Formula; Space group; System; experiment; Method; Result
Nb5Ni; P4/mmm; -; -; TASK; density of states within about 0.2 eV of the Fermi level 1.091 states/eV per atom
BaScCuS3; Cmcm; -; band gap = 2.06 eV (powder, diffuse reflection spectroscopy); r2SCANh; computed smallest direct gap 1.904 eV
TaNb2WCo8; P3m1, trigonal; -; -; DFT-PBEsol; formation energy -0.2 eV per atom
V6CrGe; Pm-3; -1.2% uniaxial strain along [001]; -; DFT-PBEsol; volume 13 Å³ per atom
HfTiCSi; Pm, monoclinic; -; -; PET-OMAD-S (machine-learned potential); bulk modulus 162 GPa
cubic ZrCuF6; Fm-3m; -; -; LAK; "spin polarisation near the Fermi level -100 %; largest spin moment on one atom 0.830 μB"
Sc4MoIr3; I4/mmm, tetragonal; -; -; rev-vdW-DF2; volume 17 Å³ per atom
PuS; P63/mmc; started as wurtzite; PuS (Fm-3m): band gap = 0.24 eV; HSEsol; computed band gap 0.0 eV